formula, symmetry, case, theory, remark, result, measured
SnMoS4, P-6m2, -, MACE-MPA-0+D3(BJ) (machine-learned potential), -, C44 9.63 GPa; isotropic Poisson ratio (VRH) 0.287, -
Hf2RuNi, Immm, -, PET-OMat-S (machine-learned potential), -, V/N 16.6 A^3/atom, -
Pd2TeSe3, P2_1, "(010) in-plane biaxial strain of +2.4%, no out-of-plane cell relaxation", PBE, -, density of states within about 0.4 eV of the Fermi energy 0.552 states/eV per atom, -
InAlO3, R32, -2% biaxial strain parallel to (10-10), SevenNet-l3i5+D3(BJ) (machine-learned potential), -, V/N 10.5 A^3/atom, -
Ge2SSe, -, two-dimensional structure, PBEsol, -, valence band maximum below the vacuum level 4.39 eV, -
Ni3Cu3Sn2, R-3m, -, r2SCAN, doubtful: it includes the strain energy of another functional's geometry, E_form -0.01 eV per atom, -
Al2AsSb, P4/mmm, -, TPSS, doubtful, average band velocity magnitude at EF 6.156 10⁵ m/s, -
KZn2Ga, F-43m, -, r2SCAN, -, E_form 0.31 eV per atom, -
Na2MnF6, Fm-3m, -, PBEsol, -, bulk modulus K 29 GPa, -
Au5Ag, P2/m, +1.2% biaxial strain in the (001) plane, PBEsol, -, V/N 17.2 A^3/atom, -
Sc3SnGe, Pm-3m, -, PBEsol+SOC, -, density of states within about 0.2 eV of the Fermi energy 0.571 states/eV per atom, -
HfTi3O8, C222, -, PBEsol+U, -, effective mass of electrons 0.73 m0, -
Ba3HfTi2O9, Pmm2, -1.2% biaxial strain in the (100) plane, PBE, -, unit-cell parameter a 4.116 angstrom; unit-cell edge length b 11.98 angstrom; c-axis length 4.133 angstrom; mass density 6.762 g/cm3; nearest-neighbor distance averaged over all atoms 2.125 angstrom; shortest Ba–X distance (X in the first shell) 2.788 angstrom, -
AuPZr2O6, P4/mmm, -, PBEsol, -, V/N 13.0 A^3/atom, -
cadmium indium selenide (CdIn2Se4), C2, -, MACE-MPA-0 (machine-learned potential), -, E − E(I-42m ordering) -3.087 meV/atom, -
trinickel disulfide (Ni3S2), R32, +3% biaxial strain parallel to (0001), PBE, -, density of states within about 0.2 eV of the Fermi energy 0.449 states/eV per atom; energy relative to the unstrained structure 18.79 meV/atom; avg. in-plane stress (+ = tension) 6.941 GPa, -
anatase-type zirconium dioxide, I4_1/amd, -, vdW-DF2, -, calculated Eg 3.67 eV, ZrO2 (phase not stated): band gap = 5.8 eV (indirect)
lithium bismuthate (LiBiO3), R-3c, -, mBJ, -, calculated Eg 1.30 eV, LiBiO3 (Pccn): optical gap = 1.8 eV (diffuse reflectance)
Fe4Co3Mn, Im-3m, -, PBEsol, -, mass density 8.589 g/cm3; nearest-neighbor distance averaged over all atoms 2.427 angstrom; unit-cell parameter a 5.604 angstrom; ⟨d⟩ from the Mn site to its 8 NNs 2.427 angstrom, -
Hf2ZrTiO8, Cm, at 2 GPa, r2SCAN, -, maximum distance from O to its first-shell neighbors 2.186 angstrom; ΔV/V -1.023 %, -
double perovskite BYNO, -, -, PBE, doubtful, mh* (harmonic average over directions) 1.403 m0, -
zinc oxide (ZnO), -, -, PBEsol, -, V/N 11.8 A^3/atom, "volume = 11.90 Å³/atom (298 K, diffraction)"
TiVSe2Te2, -, "sheet, -2% biaxial strain in its plane", PET-OMat-S (machine-learned potential), -, energy relative to the unstrained structure 5.899 meV/atom; average in-plane stress (tensile positive) -1.333 N/m, -
CeZrNi4, F-43m, +2% uniaxial strain along [111], SevenNet-0 (machine-learned potential), -, V/N 14.8 A^3/atom, -
BaSrHfTiO6, F-43m, -, PBEsol, -, V/N 13.2 A^3/atom, -
PdPtSi2, P2_1/m, -, TPSS, doubtful: it includes the strain energy of another functional's geometry, E_form -0.59 eV per atom, -
ZrTiGe2Si2, C2, -, r2SCAN, -, shortest Si–X distance (X in the first shell) 2.623 angstrom; maximum distance from Si to its first-shell neighbors 3.368 angstrom, -
TiGeC2, P6_3mc, at the lattice parameters of TiSiC2, LDA, -, nearest-neighbor distance averaged over all atoms 1.937 angstrom; ⟨d⟩ from the Ge site to its 4 NNs 1.927 angstrom, -
Cs4RhPtF12, P-3m1, -, PBE, -, magnetic moment per atom 0.06 Bohr magnetons per atom, -
Ga2NP, P3m1, -1.5% biaxial strain parallel to (0001), PET-OMAD-S (machine-learned potential), -, V/N 15.1 A^3/atom, -
WVS4, P-6m2, "+3% biaxial strain in the (10-10) plane, other dimensions held", PBE+D3(BJ), -, magnetic moment per atom 0.13 Bohr magnetons per atom, -
In3AlP2As2, R3m, -, TPSS, -, effective mass of electrons 0.04 m0, -